Computed values

r2SCAN+rVV10 predicts that MgZnSe2 (P3m1) has a computed largest energy gap near the Fermi level of 2.239 eV and a computed HOMO-LUMO energy gap ΔEHL of 2.239 eV. PBEsol predicts that hexagonal GeO₂ has a computed largest energy gap near the Fermi level of 3.399 eV and a computed HOMO-LUMO energy gap ΔEHL of 3.399 eV. When it is measured, the band gap is 6.6 eV (hexagonal, quartz type). HSE06 gives nitrogen incorporated on the oxygen sublattice (site 1 of 9) in rhombohedral Ca₃SiO₅ (1/15 substitution) a computed largest energy gap near the Fermi level of 3.455 eV, a computed HOMO-LUMO energy gap ΔEHL of 1.187 eV, a total spin magnetic moment of the cell of 1 Bohr magnetons and a maximum local spin moment of 0.553 Bohr magnetons. MS2 predicts that arsenic incorporated on the phosphorus sublattice (site 1 of 3) in NaGe₃P₃ (Pmc2₁, no. 26) (1/12 substitution) has a computed largest energy gap near the Fermi level of 1.421 eV and a computed HOMO-LUMO energy gap ΔEHL of 1.421 eV. Experimentally, undoped NaGe3P3 (Pmc21) has a band gap of 2.06 eV (powder, diffuse reflectance). r2SCAN predicts that ferroelectric orthorhombic ZrO₂ has a computed largest energy gap near the Fermi level of 4.376 eV and a computed HOMO-LUMO energy gap ΔEHL of 4.376 eV. As measured, ZrO2 (phase not stated) has a band gap of 5.8 eV (indirect). vdW-DF gives Ba₃HfTi₂O₉ (Pmm2, no. 25) a computed largest energy gap near the Fermi level of 2.168 eV and a computed HOMO-LUMO energy gap ΔEHL of 2.168 eV. B3LYP predicts that CdZn₂O₃ (P3m1, no. 156) has a computed largest energy gap near the Fermi level of 1.938 eV and a computed HOMO-LUMO energy gap ΔEHL of 1.938 eV. HSE06@PBE gives La2HfWO8 (Pc) a computed largest energy gap near the Fermi level of 4.697 eV and a computed HOMO-LUMO energy gap ΔEHL of 4.697 eV. HSEsol gives AlVC₂ (P6₃mc, no. 186) a computed largest energy gap near the Fermi level of 1.094 eV and a computed HOMO-LUMO energy gap ΔEHL of 1.094 eV. PBEsol gives lead incorporated on the aluminum sublattice in 2H-AlP (1/18 substitution) a computed largest energy gap near the Fermi level of 0.838 eV and a computed HOMO-LUMO energy gap ΔEHL of 0.000 eV. As measured, undoped AlP (phase not stated) has a band gap of 2.5 eV (at 0 or 4 K). HSE06+D3(BJ)-ATM gives SrCa₂F₆ (I4/mmm, no. 139) a computed largest energy gap near the Fermi level of 9.158 eV and a computed HOMO-LUMO energy gap ΔEHL of 9.158 eV. HSE06 gives a neutral magnesium vacancy in Sr₂MgWO₆ (I4/m, no. 87) (supercell of 40 atoms) a computed largest energy gap near the Fermi level of 3.755 eV, a computed HOMO-LUMO energy gap ΔEHL of 0.000 eV, a total spin magnetic moment of the cell of 2 Bohr magnetons and a maximum local spin moment of 0.318 Bohr magnetons. Measurements on undoped Sr2MgWO6 (I4/m) find an optical gap of 3.6 eV (at room temperature, from the onset of optical absorption). PBE predicts that CaFCl (Pmmn) (under +1.2% of biaxial strain in the (100) plane) has a computed largest energy gap near the Fermi level of 5.657 eV and a computed HOMO-LUMO energy gap ΔEHL of 5.657 eV. HSE06@PBE gives GaP a computed largest energy gap near the Fermi level of 2.227 eV and a computed HOMO-LUMO energy gap ΔEHL of 2.227 eV. Measurements on it find a band gap of 2.25 eV (zincblende, indirect). PBE predicts that a neutral germanium antisite on the tin site (site 2 of 2) in ordered Sn₀.₇₅Ge₀.₂₅O₂ (Immm, no. 71) (supercell of 24 atoms) has a computed largest energy gap near the Fermi level of 0.209 eV and a computed HOMO-LUMO energy gap ΔEHL of 0.209 eV. PBEsol gives Si substituting for I (site 4 of 4) in triclinic KIO3 (P1) (12.5% Si) (remark: doubtful: the moment doesn't fit the electron count, so bands are partly filled on this k-mesh) a computed largest energy gap near the Fermi level of 2.866 eV and a computed HOMO-LUMO energy gap ΔEHL of 0.000 eV. Experimentally, undoped KIO3 (P1) has an optical gap of 4.02 eV (single crystal, 298 K, optical absorption edge). r2SCAN predicts that a neutral oxygen vacancy (next to 2 Zr) in ordered Hf₀.₅Zr₀.₅O₂ (P4̄m2, no. 115) (supercell of 48 atoms) has a computed largest energy gap near the Fermi level of 2.845 eV and a computed HOMO-LUMO energy gap ΔEHL of 1.448 eV. HSEsol predicts that Sn₅SiGe₆ (P3m1, no. 156) has a computed largest energy gap near the Fermi level of 0.417 eV and a computed HOMO-LUMO energy gap ΔEHL of 0.417 eV. r2SCAN0 predicts that nitrogen incorporated on the oxygen sublattice (next to 1 Hf, 1 Ti and 1 V) in Hf₂TiVO₈ (Cm, no. 8) (N doping level: 12.5%) has a computed largest energy gap near the Fermi level of 3.859 eV, a computed HOMO-LUMO energy gap ΔEHL of 3.859 eV, a total spin magnetic moment of the cell of 0.000 Bohr magnetons and a maximum local spin moment of 0.000 Bohr magnetons. r2SCAN gives a neutral aluminum vacancy (next to 4 P) in Ga₆Al₂P₇As (P3m1, no. 156) (supercell of 48 atoms) (remark: doubtful) a computed largest energy gap near the Fermi level of 1.218 eV. HSE06@PBE gives a neutral oxygen vacancy (next to 3 Mg and 3 Zn) in Mg₂ZnO₃ (P3̄m1, no. 164) (+1.2% equibiaxial strain in (0001) ∥ cubic {111}, supercell size: 24 atoms) a computed largest energy gap near the Fermi level of 2.981 eV and a computed HOMO-LUMO energy gap ΔEHL of 2.981 eV. HSE06 gives mercury incorporated on the indium sublattice in delafossite CuInO₂ (1/7 substitution) a computed largest energy gap near the Fermi level of 0.928 eV, a computed HOMO-LUMO energy gap ΔEHL of 0.000 eV, a total spin magnetic moment of the cell of 1 Bohr magnetons and a maximum local spin moment of 0.184 Bohr magnetons. SCAN gives S substituting for P (site 1 of 4) in In5P4As (R3m) (1 in 16) a computed largest energy gap near the Fermi level of 0.508 eV and a computed HOMO-LUMO energy gap ΔEHL of 0.000 eV. revPBE+D3 gives a neutral aluminum antisite on the indium site in MgInAlO₄ (R3m, no. 160) (supercell of 28 atoms) a computed largest energy gap near the Fermi level of 2.660 eV and a computed HOMO-LUMO energy gap ΔEHL of 2.660 eV. LDA predicts that a 2D sheet of GaSe has a computed largest energy gap near the Fermi level of 1.763 eV and a computed HOMO-LUMO energy gap ΔEHL of 1.763 eV. TPSS gives Te substituting for Br in WSBr (F-43m) (25% Te) (remark: doubtful) a computed largest energy gap near the Fermi level of 0.322 eV. PBE0 predicts that LiH (Fm-3m) has a computed largest energy gap near the Fermi level of 4.660 eV and a computed HOMO-LUMO energy gap ΔEHL of 4.660 eV. HSE06 predicts that a neutral In-on-P antisite (next to 2 Al, 1 Ga and 1 In) in InGaAlP3 (Cm) (under +1.6% of biaxial strain in the (100) plane (on the ordered crystal's own axes), 36-atom cell) (remark: doubtful) has a computed largest energy gap near the Fermi level of 0.614 eV and a total spin magnetic moment of the cell of 1.999 Bohr magnetons. PBE gives a neutral Lu vacancy (site 2 of 2) in Lu2TaNbO8 (P2) (24-atom cell) a computed largest energy gap near the Fermi level of 3.012 eV and a computed HOMO-LUMO energy gap ΔEHL of 0.053 eV. PBEsol predicts that a 2D sheet of BiScSTe₂ has a computed largest energy gap near the Fermi level of 0.832 eV and a computed HOMO-LUMO energy gap ΔEHL of 0.832 eV. PBE predicts that silicon incorporated on the boron sublattice in Mg₃BN₃ (P6₃/mmc, no. 194) (1/8 substitution) has a computed largest energy gap near the Fermi level of 0.477 eV and a computed HOMO-LUMO energy gap ΔEHL of 0.138 eV. HSE06 predicts that manganese incorporated on the lithium sublattice in rock-salt LiBr (Mn doping level: 12.5%) (remark: doubtful: the moment doesn't fit the electron count, so bands are partly filled on this k-mesh) has a computed largest energy gap near the Fermi level of 3.320 eV, a computed HOMO-LUMO energy gap ΔEHL of 0.000 eV, a total spin magnetic moment of the cell of 4.25 Bohr magnetons and a maximum local spin moment of 3.896 Bohr magnetons. In experiments on undoped LiBr (rock salt, Fm-3m), the band gap is 7.6 eV (mostly low-temperature values).